HSE06 gives SrIrAs in P63/mmc a density of states within about 0.2 eV of the Fermi level of 0.646 states/eV per atom, a shear modulus (Hill average) of 37.81 GPa, a Young's modulus (Hill average) of 99.57 GPa, an elastic constant C11 of 203.0 GPa, an elastic constant C12 of 122.3 GPa and an elastic constant C13 of 38.22 GPa.
PBEsol gives WNi₆Zn in No. 123 ((001)-plane biaxial strain: +2%) a density of states within about 0.2 eV of the Fermi level of 0.310 states/eV per atom, an energy relative to the unstrained cell of 8.019 meV/atom and a mean in-plane stress, positive in tension of 5.471 GPa.
PBEsol gives MoAl in Cm a density of states within about 0.2 eV of the Fermi level of 0.706 states/eV per atom, a Drude plasma energy (mean over directions) of 2.869 eV and a resistivity times mean free path, ρλ (mean over directions) of 15.44 10⁻¹⁶ Ω m².
PBEsol gives LaTiSi₃ in No. 194 (remark: doubtful) a density of states within about 0.2 eV of the Fermi level of 0.268 states/eV per atom.
r2SCAN predicts that La₂CoRh₂Ni in No. 12 has a density of states within about 0.2 eV of the Fermi level of 0.714 states/eV per atom.
HSE12 predicts that PdNi2Al in P4/mmm (at 5 GPa) (remark: doubtful: the cell isn't fully relaxed) has a density of states within about 0.2 eV of the Fermi level of 0.218 states/eV per atom, a spin polarisation near the Fermi level of -25.98 % and a largest spin moment on one atom of 0.553 μB.
PBEsol gives ZrZn₂Si in No. 123 a density of states within about 0.2 eV of the Fermi level of 0.271 states/eV per atom, a mean Fermi velocity of 7.899 10⁵ m/s, a shear modulus (Hill average) of 73.71 GPa, a Young's modulus (Hill average) of 184.2 GPa, an elastic constant C11 of 224.7 GPa and an elastic constant C12 of 83.67 GPa.
Experiment gives ZrN (Fm-3m) a plasma energy of 7.66 eV (film, 295 K, Drude-Lorentz fit to published optical spectra) and a plasma energy of 7.35 eV (film, 295 K, Drude-Lorentz fit to published optical spectra). r²SCAN+D3(BJ) gives rock-salt ZrN in Fm-3m (-1.5% biaxial strain in the (111) plane) a density of states within about 0.2 eV of the Fermi level of 0.312 states/eV per atom, a mean Fermi velocity of 10.48 10⁵ m/s, a Drude plasma energy (mean over directions) of 8.899 eV, a Drude plasma energy (in the basal plane) of 8.911 eV, a Drude plasma energy (along c) of 8.876 eV and a resistivity times mean free path, ρλ (mean over directions) of 6.824 10⁻¹⁶ Ω m².
HSE06 predicts that TaPt₂Ni in No. 119 has a density of states within about 0.2 eV of the Fermi level of 0.251 states/eV per atom and a mean Fermi velocity of 6.907 10⁵ m/s.
As measured, unstrained Ni3Fe (Pm-3m) has an ordered moment of 2.97 μB (for Fe, neutron diffraction). OFR2 predicts that L12 Ni₃Fe (uniaxially strained by -1% along [110]) has a density of states within about 0.2 eV of the Fermi level of 0.706 states/eV per atom, a mean Fermi velocity of 3.201 10⁵ m/s, a spin polarisation near the Fermi level of -58.45 % and a largest spin moment on one atom of 2.951 μB.
HSE06 gives Mg₆ZnSn in No. 38 (remark: doubtful: the k-mesh, or the interpolation on it, may be too coarse) a density of states within about 0.2 eV of the Fermi level of 0.312 states/eV per atom.
vdW-DF-cx predicts that W₂Nb in No. 65 (lattice fixed to that of W₂Re) has a density of states within about 0.2 eV of the Fermi level of 0.428 states/eV per atom.
WC predicts that diamond-cubic Ge in Fd-3m has a density of states within about 0.2 eV of the Fermi level of 0.021 states/eV per atom.
LAK predicts that ScZrTi₂P₂ in No. 107 has a density of states within about 0.2 eV of the Fermi level of 0.640 states/eV per atom.
WC gives HfAsP in No. 129 a density of states within about 0.2 eV of the Fermi level of 0.347 states/eV per atom.
r2SCAN predicts that VRuNiAu in No. 47 (lattice fixed to that of VRuPtAu) (remark: doubtful) has a density of states within about 0.2 eV of the Fermi level of 0.900 states/eV per atom, a mean Fermi velocity of 2.451 10⁵ m/s, a spin polarisation near the Fermi level of 83.09 % and a largest spin moment on one atom of 1.864 μB.